Calculated properties

crystal, space group, case, functional, remark, largest spin moment on one atom [μB], expt.
Ba2LaRuO6, P-1, -, r²SCAN+D3(BJ), not the ground state, 1.814, "ordered moment = 1.96 μB (powder, for Ru, neutron diffraction)"
Ti3CoS6, R-3, "neutral Ti monovacancy (VTi) (site 1 of 2), 30-atom supercell", r²SCAN+rVV10, -, 1.728, -
Co2Ni3Al2, C2/m, "(100)-oriented surface, slab thickness = 3.7 Å", hybrid DFT (HSE06), "doubtful: the cells may be in different spin or electronic states, so their differences needn't come from the stated change", 1.861, -
MoBiO4, Pnc2, "(010)-oriented surface, slab thickness = 8.1 Å", DFT (PBEsol), "doubtful: differences from other cells or methods may come from unequal k-meshes, smearings or other settings", 0.327, -
VTaMo2O10, P4mm, -, hybrid DFT (HSE06), -, 0.832, -
CsYMnBr6, P312, "(11-20) surface, 7.0 Å film", DFT (r2SCAN), -, 4.474, -
Mg2VI6, P-31m, "sheet, 2 layers", DFT-LDA, -, 2.478, -
Cd2CuP2O8, P-1, "(001)-oriented surface, slab thickness = 6.5 Å", hybrid DFT (HSE06), -, 0.765, -
RbMgMnCl6, C2, -, hybrid DFT (HSE06), -, 3.853, -
Cu2VS4, -, free-standing 2D crystal, vdW-DF-cx, doubtful: the smearing may have much effect on the result, 0.000, -
Fe4Pd4Ni, I4/mmm, "(001)-oriented surface, slab thickness = 5.4 Å", hybrid DFT (HSE06), -, 3.444, -
Hf2Zr2VS10, C2/m, -, r²SCAN+D3(BJ), -, 1.086, -
Nb3ReSe8, Cm, "free-standing 2D crystal, 1-layer slab", rVV10, -, 0.314, -
KIrF6, R-3m, "(11-20)-oriented surface, slab thickness = 11.4 Å", r²SCAN+rVV10, -, 1.055, -
V2Sn3S10, C2/m, "free-standing 2D crystal, 2L", rVV10, -, 0.990, -
CrAsTe, Pca2_1, "(100)-oriented surface, slab thickness = 6.3 Å", DFT-LDA, -, 3.523, -
PbSb2O6-type MnSb2O6, -, "(11-20)-oriented surface, slab thickness = 5.2 Å", r²SCAN+rVV10, doubtful: the cell's symmetry or starting geometry may have kept it from a lower structure, 2.524, -
ScMn6Sn6, P6/mmm, -, DFT (PBEsol), -, 2.265, "ordered moment = 2.19 μB (for Mn, 2 K, neutron diffraction)"
Cu3P2O8, R3, -, TASK, not the ground state, 0.681, Cu3P2O8 (P-1): ordered moment = 0.68 μB (for Cu)
RbInMo2O8, P-3m1, "F substituting for O (FO) (1-fold site), 1 in every 24 substituted", hybrid DFT (HSE06), "doubtful: differences from other cells or methods may come from unequal k-meshes, smearings or other settings", 0.458, -
hexagonal CsVCl3, -, "(11-20)-oriented surface, slab thickness = 14.4 Å", DFT (r2SCAN), not the ground state, 2.614, -
HoTlSe2, R-3m, "(11-20)-oriented surface, slab thickness = 4.1 Å", MGGAC, -, 3.942, -
K2CuVS4, Fddd, "(100)-oriented surface, slab thickness = 5.3 Å", r²SCAN+rVV10, -, 1.742, -
alpha-NiMoO4, C2/m, -, LDA+U, -, 1.670, "ordered moment = 1.62 μB (for Ni, 1.5 K, neutron powder diffraction)"
hexagonal Gd2O3, P-3m1, "(0001)-oriented surface, slab thickness = 5.8 Å", DFT (PBEsol), -, 6.776, -
VRe2O8, P-3m1, -, vdW-DF2, -, 1.966, -
Ca2MnI6, P-31m, "free-standing 2D crystal, 1-layer slab", hybrid DFT (HSE06), -, 4.554, -
Ba2CoN2, C2/m, -, HISS, -, 1.648, -
TlCrOsO6, P312, "(11-20)-oriented surface, slab thickness = 10.2 Å", DFT (r2SCAN), -, 2.244, -
Rb2MnF5, P4/mmm, -, r²SCAN+rVV10, -, 3.402, "ordered moment = 3.3 μB (for Mn, neutron powder diffraction)"
GaAl7N8, Amm2, "neutral Al vacancy (site 3 of 5), 48-atom cell", DFT (r2SCAN), -, 0.419, -
Sc5RhIn4, P4/mmm, -, DFT (r2SCAN), -, 0.441, -